DFT results

[r2SCAN] A-lanthanum oxide, (0001) facet: surface energy γ = 0.8 J/m^2
[RPBE] Ni4B3 (space group Pnma), (010) surface: Ead of C using RPBE = 1.11 eV, Ead of O using RPBE = -0.97 eV, carbon adsorption energy minus oxygen adsorption energy calculated with the RPBE functional = 2.08 eV
[VASP (RPBE)] Pt overlayer on Ru(0001) at a temperature of 250 °C and a pressure of 10000 Pa: lowest second-layer exchange energy = 0.61 eV, O + H barrier height = 0.96 eV, activation barrier for OH + H = 0.60 eV, log10 of the cleaning time in s = -2.57
[r2SCAN] NdRh2Si2 (space group I4/mmm, tetragonal): density ρ = 7.97 g cm⁻³, energy relative to the most stable decomposition products = -88 meV/atom, DOS at the Fermi level = 0.50 per eV per atom
[r2SCAN+rVV10] half-Heusler PdSbY (space group F-43m, cubic), (100) facet: WF = 3.6 eV
[r2SCAN] AcPt2Ga3 (space group Cmcm): magnetic moment = 0.0 μ_B/atom
[r2SCAN] Cd2SbO2(PO4) (space group Cmc21): mean atomic volume = 14 Å3/atom
[PBE] VZn3 (space group Pm-3m): magnetic moment = 0.0 μ_B/atom
[r2SCAN] AsLuTe2Th (space group Cmcm, orthorhombic): magnetic moment = 0.0 μ_B/atom
[r2SCAN+U] beta-MnO2 (space group P42/mnm): maximum on-site magnetic moment = 2.52 Bohr magnetons, saturation magnetization = 0.00 T, ferromagnetic stabilization energy relative to the lowest competing magnetic order = -31 meV per magnetic atom [expt.: ordered moment = 2.34 μB (for Mn)]
[r2SCAN+rVV10] Ag2Br3Cs2I (space group P-4m2, tetragonal): density ρ = 4.99 g cm⁻³, energy relative to the most stable decomposition products = 22 meV/atom, energy of cohesion = 2.91 eV/atom
[r2SCAN] actinium oxybromide (space group P4/nmm, tetragonal): density ρ = 7.61 g cm⁻³, energy relative to the most stable decomposition products = -189 meV/atom, energy of cohesion = 5.87 eV/atom [expt.: density = 7.89 g/cm³ (PbFCl type, X-ray density from lattice constants, X-ray diffraction)]
[r2SCAN] Ni3Sc2Sn2 (space group R3m, rhombohedral): maximum on-site magnetic moment = 0.50 Bohr magnetons, saturation magnetization = 0.00 T, unsigned degree of spin polarisation at EF = 0.0 %, ferromagnetic stabilization energy relative to the lowest competing magnetic order = -6 meV per magnetic atom
[r2SCAN] LiLu2Os (space group Fm-3m): density ρ = 11.84 g cm⁻³, energy of cohesion = 4.89 eV/atom, DOS at the Fermi level = 0.617 per eV per atom
[r2SCAN] Ba2Pt (space group Pnma, orthorhombic): magnetic moment = 0.0 μ_B/atom
[r2SCAN] Al3Ir4Pt2Zr (space group P4/mmm, tetragonal), (001) facet: surface energy γ = 2.4 J/m^2